According to r2SCAN meta-GGA, Si migration by the interstitial mechanism in CuAu-I ordered InGaAs2 (P-4m2) (an ordered alloy, path: the lowest for long-range travel within one plane, charge +2) (remark: a rival form or path lies close; not checked against measurements) has a lowest principal component of the activation elastic dipole tensor, transition state minus the orientation average of the ground state (positive if the crystal expands) of -3.7 eV, a middle eigenvalue of ΔP = P_saddle − ⟨P_ground state⟩, with ⟨ ⟩ the average over orientations (positive for lattice expansion) of -1.7 eV and a maximum eigenvalue of the elastic dipole difference P_saddle − ⟨Pgs⟩, with ⟨ ⟩ the average over orientations (positive = expansive) of 11.9 eV.
According to PBE0-D3(BJ)//ωB97X-D3(BJ), the SiH⁺ + SiH3O⁻ channel in the electron-impact ion-pair dissociation of gas-phase SiH(OSiH3) (remark: not checked against measurements) has a 0 K thermochemical limit for the reaction of 10.10 eV.
According to scalar-relativistic CCSD(T), a pair of neutral C and Fe atoms in vacuum (energies in the center-of-mass system, collision at zero impact parameter, lowest state found) (remark: not checked against measurements) has a minimum approach distance at an energy of 1 eV of 1.206 angstrom, a minimum approach distance at an energy of 3 eV of 1.153 angstrom, a minimum approach distance at an energy of 10 eV of 1.036 angstrom, a minimum approach distance at an energy of 30 eV of 0.881 angstrom, a minimum approach distance at an energy of 100 eV of 0.692 angstrom and a minimum approach distance at an energy of 300 eV of 0.520 angstrom.
According to HISS + transition-state theory with r2SCAN prefactors, interstitial H in amorphous InGaZnO4 of low density (5.24 g/cm³) (remark: a learned potential made the glass; the activation energy is too high, to judge by measurements) has a σEa of the defect diffusion coefficient over samples, charge +1, 100 to 400 °C of 0.19 eV.
At the ωB97M(2)//PBE0-D3(BJ) level, the gas-phase reaction Bi(hmds)3 → Bi(hmds)2 + hmds (hmds: bis(trimethylsilyl)amido) (remark: not checked against measurements) shows a DH_298 (bond dissociation enthalpy) of 239.0 kJ/mol.
According to scalar-relativistic r2SCAN, a pair of neutral Br and Re atoms in vacuum (spin treatment: unrestricted, state: lowest found) has a mean-square total spin ⟨S²⟩ at a distance of 0.8 Å of 2.01, a mean-square total spin ⟨S²⟩ at a distance of 0.9 Å of 2.01, a mean-square total spin ⟨S²⟩ at a distance of 1 Å of 2.03, a mean-square total spin ⟨S²⟩ at a distance of 1.1 Å of 0.00, a mean-square total spin ⟨S²⟩ at a distance of 1.2 Å of 0.00 and a mean-square total spin ⟨S²⟩ at a distance of 1.3 Å of 0.00.
At the r2SCAN+rVV10 level, a shorted capacitor of wurtzite Al0.67Sc0.33N (0001) between Pt(111) electrodes (8 cation planes thick, ordered alloy with zigzag chains of the rarer cation, fcc Pt strained to fit the film, abrupt single-domain model, with 2/3 N added for each outermost cation at its top interface, polarized toward the top interface) (remark: not checked against measurements) shows an internal electric field along the film normal (positive along the polarization) of 2.4 MV/cm.
According to r2SCAN meta-GGA, the Si adatom on Si-terminated C49 HfSi2(021) (ideal cut) (remark: not checked against measurements; another, rearranged cut of this plane is lower; this ideal face wouldn't be stable in equilibrium) has a harmonic TST attempt frequency for the [100] hop of 13 THz and a magnitude of the imaginary frequency at the saddle point, along [100] of 2.1 THz.
According to r2SCAN+rVV10, a cluster of 6 molybdenum atoms on the ruthenium (0001) surface with a quarter monolayer of oxygen ordered (2×2) in hcp hollow sites (minimum-energy configuration found, non-reacted with the surface) (remark: this method missed its lab check; a larger cell may hold a lower, longer shape; rests on an intact structure that is metastable against reacting with the surface; the slab's magnetism may be an artefact) has an average adatom–adatom binding energy per atom of the cluster, isolated-adatom reference (positive = attractive) of 0.81 eV, a binding energy of one atom to the rest of the adsorbed cluster, relative to an isolated adatom (positive if bound) of 0.71 eV, an excess energy per atom relative to the bulk metal of 1.47 eV, an Eb = (E_slab + n E_atom − E_cluster/slab)/n of 4.52 eV, a fragmentation energy into adsorbed clusters of 4 and 2 atoms of 0.88 eV and a fragmentation energy into adsorbed clusters of 3 and 3 atoms of 0.79 eV.
According to ωB97X-D3(BJ), gaseous Al(NEt2) (name: (diethylamido)aluminium) has a distance between the aluminum and nitrogen atoms of 1.819 angstrom.
At the r2SCAN+rVV10//rev-vdW-DF2 level, CH2C(O)CHO* dissociation to CH2C(O)CO* + H* at the (111) surface of copper (remark: the same calculation in rev-vdW-DF2 missed its lab check) shows a forward barrier Ea,fwd, referenced to the adsorbed reactant of 0.89 eV.
According to HSE06 (partly with r2SCAN force constants) + T-matrix and Boltzmann transport, lithium in an interstitial position in 4H-carborundum (polytype 4H, defect charge +1, defect conc. 1E20/cm3, excl. free-carrier scattering) (remark: the same calculation in r2SCAN missed its lab check on dopants that give free carriers; the defect's scattering is probably a little low) has an avg. phonon-defect relaxation rate 1/τ_def (f = 2 THz) of 0.038 ns⁻¹, an avg. phonon-defect relaxation rate 1/τ_def (f = 3 THz) of 0.18 ns⁻¹, an avg. phonon-defect relaxation rate 1/τ_def (f = 4 THz) of 0.57 ns⁻¹, an avg. phonon-defect relaxation rate 1/τ_def (f = 6 THz) of 3.1 ns⁻¹, an avg. phonon-defect relaxation rate 1/τ_def (f = 8 THz) of 17 ns⁻¹ and an avg. phonon-defect relaxation rate 1/τ_def (f = 12 THz) of 62 ns⁻¹.
According to DFT (PBEsol), hafnium-on-silicon-site plus silicon monovacancy pair in dihafnium silicide (Hf2Si) (I4/mcm) (remark: the same calculation in r2SCAN missed its lab check on diffusion in compounds) has an activation energy for migration along [001] of 2.45 eV, a defect formation energy plus migration barrier along the c axis, stoichiometric crystal at 300 °C of 7.69 eV and a diffusion barrier along [001] with the lowest metastable state along the pathway as the energy zero of 1.68 eV.
According to HSE06 on r2SCAN geometries, an In atom (bonded to 6 O at 2.12 to 2.41 Å) in amorphous In-Ga-Zn-O (In:Ga:Zn = 10:1:1) (defect-free quenched configuration #3) (remark: such values missed their lab check, which had only other elements; a learned potential made the glass) has a ¹¹⁵In NQCC (C_Q) of -240 MHz.
At the r2SCAN+rVV10 level, wz-ZnO with a cation-site Be concentration of 4.17% (stress-free, Zn46Be2O48 SQS supercell, one configuration, monodomain) (remark: not checked against measurements) shows an elastic stiffness constant C11 of 215 GPa, an elastic stiffness constant C12 of 133 GPa, an elastic stiffness constant C13 of 118 GPa, an elastic stiffness constant C33 of 230 GPa and an elastic stiffness constant C44 of 39 GPa.
At the r2SCAN+rVV10 level, polar orthorhombic (Pca21) HfO2 with Ti on 25% of the cation sites (stress-free, one quasi-random Hf24Ti8O64 cell, uniform polarization reversal through the tetragonal structure) (remark: the tetragonal structure is no minimum here, so the path may pass by others) shows a saddle-point volume per cation site of 32.64 Å3 and a computed band gap (at the transition state) of 3.27 eV.
According to HSE06 on r2SCAN geometries, a Zn atom (bonded to 4 O; 2.57 Å from the defect) at an O vacancy (charge +2; the missing O was bonded to 1 In and 3 Zn; nearest metals Zn at 2.0 Å, Zn at 2.3 Å, In at 2.4 Å, Zn at 2.6 Å and Zn at 3.3 Å) in amorphous In-Ga-Zn-O (In:Ga:Zn = 1:1:4) (remark: such values missed their lab check; a learned potential made the glass) has a ⁶⁷Zn quadrupolar coupling constant C_Q of 20.7 MHz.
At the transition-state theory on optB88-vdW//r2SCAN+rVV10 level, the reaction O-H* + Ru(tmm)(CO)3 → O-Ru(CO)3(tmm·H)* (Ru(tmm)(CO)3 = tricarbonyl(trimethylenemethane)ruthenium) at a full inhibitor layer of 3-hexyne (bound by hexyne + H* → C6H11*; 2.8 per nm²), less one molecule per cell, on Cu2O(100) with 5.6 bridging OH per nm² (a model of copper's native oxide) (1.43 nm² cell, gas at 10 Pa) (remark: not checked against measurements; the product can fall back, so it assumes a further step that takes 1 s; with estimated vibrations) shows a log10 of the net rate per site in s⁻¹ at 150 °C, for this reaction in the absence of competing ones of -13.6, a log10 of the net rate per site in s⁻¹ at 250 °C, for this reaction in the absence of competing ones of -13.6 and a log10 of the net rate per site in s⁻¹ at 350 °C, for this reaction in the absence of competing ones of -13.7.
At the PBEsol ΔSCF on HSE06 geometries level, an O atom (bonded to 4 Al at 1.79 to 2.14 Å; 3.9 Å into the amorphous Al2O3 from the interface) in a stack of Al2O3 on (001) silicon (remark: atoms' shifts narrowly missed their lab check; one small model of the interface) shows an EB − ⟨EB⟩ for O 1s (average taken inside the amorphous Al2O3) of -0.28 eV, a ΔEB(O 1s, initial state) relative to the amorphous Al2O3 interior mean of -0.15 eV and a final-state contribution to the O 1s core-level shift relative to the mean line inside the amorphous Al2O3 of -0.13 eV.
According to PBE0-D3(BJ)/SMD//B3LYP-D4, H3PO4-assisted hydrolysis of the Si–N bond in the SiCN cluster model Si(NH2)3-N(CH3)SiH3 in aqueous solution (with 3 extra explicit water molecules and 1 M etchant, via an associative route) (remark: this method missed its lab check; in ωB97M-V/SMD it lies below a neighboring minimum, so is no barrier from that side) has a ΔG(TS5) vs. separated reactants (2 H transfers, 25 °C) of -59.5 kJ/mol, a Gibbs energy of the seventh transition state relative to the separated reactants (H transfer, 25 °C) of -57.6 kJ/mol and a Gibbs energy of the eighth transition state relative to the separated reactants (H transfer, 25 °C) of -49.5 kJ/mol.
At the optB88-vdW//rev-vdW-DF2 level, scission of surface-bound SiH2(CH3)2 into surface-bound SiH2CH3 and CH3 on Ir(111) (remark: the same calculation in rev-vdW-DF2 missed its lab check; it probably has a faster way to split; no saddle was found on the path; a reactant or product has no intact minimum; further bonds break past the saddle) shows an apparent activation energy along the proposed path, relative to the reactant in the gas phase of -0.40 eV.
According to scalar-relativistic PBE0, a pair of neutral Zr and Cs atoms in vacuum (lowest electronic state obtained, classical binary collision, repulsive part of the potential only, energy in the centre-of-mass frame) (remark: not checked against measurements) has a σMT(E = 100 eV) of 5.92 Å², a σMT(E = 300 eV) of 3.64 Å², a σMT(E = 1000 eV) of 1.94 Å² and a σMT(E = 3000 eV) of 1.03 Å².
According to transition-state theory on rev-vdW-DF2//r2SCAN+rVV10, MoCl5 adsorbed on a full inhibitor layer of 1,2,4-triazole (bound by triazole → C2H2N3* + ½ H2; 5.6 per nm²) on TiN(100) (clean surface) (supercell area 1.78 nm², p_gas = 10 Pa) (remark: not checked against measurements; its electronic state is in doubt; with estimated vibrations) has a log10 θ_mol,eq (fractional, non-reactive) at 400 °C of -6.6.
At the PBE0-D3(BJ)//ωB97X-D3(BJ) level, the gas-phase ion-pair formation e⁻ + SnCl(NMe2) → SnCl⁺ + NMe2⁻ + e⁻ (remark: not checked against measurements) shows a 0 K thermochemical limit for the reaction of 9.47 eV.
At the scalar-relativistic CCSD(T) level, an isolated pair of neutral Cl and Os atoms (lowest electronic state found, relative to the separate atoms) (remark: not checked against measurements) shows a pair potential V(r) at r = 0.6 Å of 976.0 eV, a pair potential V(r) at r = 0.7 Å of 575.9 eV, a pair potential V(r) at r = 0.8 Å of 348.5 eV and a pair potential V(r) at r = 0.9 Å of 212.5 eV.
At the r2SCAN meta-GGA level, an O atom (bonded to 3 Ga; 2.57 Å from the defect) at an O vacancy holding two H (charge +2; as one H on metal and a hydroxyl; the missing O was bonded to 3 Ga; nearest metals Ga at 1.6 Å, Ga at 2.0 Å, Ga at 2.7 Å, Ga at 3.4 Å and Ga at 3.4 Å) in amorphous Ga-Zn-O with Ga:Zn = 2:1 (remark: such values missed their lab check; a learned potential made the glass; includes a lasting rearrangement of the glass) shows a C_Q(¹⁷O) of 5.80 MHz and an electric-field-gradient (EFG) asymmetry η of 0.41.
At the HSE06 hybrid DFT level, Ta_i migration in ordered Hf0.5Zr0.5O2 (Pc) (an ordered alloy, path: the lowest for long-range travel along one line, charge +2) (remark: a rival form or path lies close; the supercell may bias an open shell's anisotropy; not checked against measurements) shows a lowest principal component of the activation elastic dipole tensor, transition state minus the orientation average of the ground state (positive if the crystal expands) of -5.7 eV, a middle eigenvalue of ΔP = P_saddle − ⟨P_ground state⟩, with ⟨ ⟩ the average over orientations (positive for lattice expansion) of 2.7 eV and a maximum eigenvalue of the elastic dipole difference P_saddle − ⟨Pgs⟩, with ⟨ ⟩ the average over orientations (positive = expansive) of 22.7 eV.
At the rev-vdW-DF2 + harmonic transition-state theory level, N diffusion away from the bulk at the Al-terminated Al3Ta(110) surface (1.4 N/nm², most stable site at 2.15–4.3 Å depth → most stable site at depth ≤ 2.15 Å) (remark: not checked against measurements) shows a log₁₀(k/s⁻¹) at 200 °C of 1.6, a log₁₀(k/s⁻¹) at 300 °C of 3.6 and a log₁₀(k/s⁻¹) at 400 °C of 5.0.
At the HSE06 (partly with r2SCAN force constants) + T-matrix and Boltzmann transport level, bismuth on the aluminum site in α-aluminum(III) oxide (neutral defects, 1 × 10²⁰ cm⁻³, directionally averaged) (remark: the same calculation in r2SCAN missed its lab check; may not be converged in the phonon mesh) shows a phononic thermal conductivity kph at 200 K of 33.6 W m⁻¹ K⁻¹, a phononic thermal conductivity kph at 400 K of 18.2 W m⁻¹ K⁻¹ and a phononic thermal conductivity kph at 600 K of 13.0 W m⁻¹ K⁻¹.
According to PBE0-D3(BJ)//ωB97X-D3(BJ), gaseous HfF3(NH3) (name: amminetrifluorohafnium) (remark: not checked against measurements) has a vertical IP of 7.04 eV, an adiabatic ionization potential of 5.84 eV, a VEA of 0.52 eV, an adiabatic electron affinity (AEA) of 0.61 eV and a vertical photodetachment energy of the anion of 0.84 eV.
At the DFT-LDA level, wz-AlN with a cation-site Lu concentration of 16.7% (Al40Lu8N48 SQS (one configuration), (0001) film strained biaxially by -3%, homogeneous +P to -P or reverse switching through the layered hexagonal structure) (remark: the same calculation in r2SCAN+rVV10 missed its lab check; real films switch at far lower fields) shows an intrinsic coercive field from the maximum slope of the switching path, forward of 45.2 MV/cm and an intrinsic coercive field from max. dE/dP along the path, backward switching of 44.8 MV/cm.
At the rev-vdW-DF2 level, ScZn12 (I4/mmm) shows an atomic volume of 15.1 Å³ per atom. When it is measured, the volume is 15.36 Å³/atom (diffraction).